compound  space group  system  theory  remark  result  expt.
ZrCuAl  P-62m  -  GGA-PBEsol  without LO-TO splitting  highest phonon wavenumber at q = 0 (without LO–TO splitting) 342 cm⁻¹  -
UFeAl  P-62m  -  PET-OMat-S (machine-learned potential)  without LO-TO splitting  highest phonon wavenumber at q = 0 (without LO–TO splitting) 411 cm⁻¹  -
Mn₂AlGaN  P4/mmm  -  DFT-LDA  doubtful  magnetocrystalline anisotropy K per atom (K > 0 for an easy axis) 0.110 meV/atom; uniaxial magnetocrystalline anisotropy constant Ku (positive for easy axis) 1.532 MJ/m³; atomic orbital magnetic moment (most magnetic element) 0.020 μ_B  -
MgHfTiAg  P4mm  -  PET-MAD-S 1.6 (machine-learned potential)  -  ΔHf -0.04 eV atom⁻¹  -
Nb₅Ni₂  I4/mmm  at 4 GPa  r²SCAN+rVV10  -  near-Fermi-level density of states (DOS, window half-width ≈ 0.2 eV) 0.954 states/eV per atom  -
Al6GaP4As3  R3m  -1.6% biaxial strain in the (0001) plane  GGA-PBEsol  -  directionally averaged hole effective mass (harmonic mean) 0.287 m_0; strain energy 6.279 meV/atom; average in-plane stress (tensile positive) -2.950 GPa  -
NaNbS₂  P-6m2  -  MS2  -  atomic volume 17.9 Å³ per atom  NaNbS2 (P63/mmc): volume = 17.81 Å³/atom (diffraction)
TaW₃S₅Te₃  Pm  -  DFT-LDA  -  calculated Eg 0.00 eV  -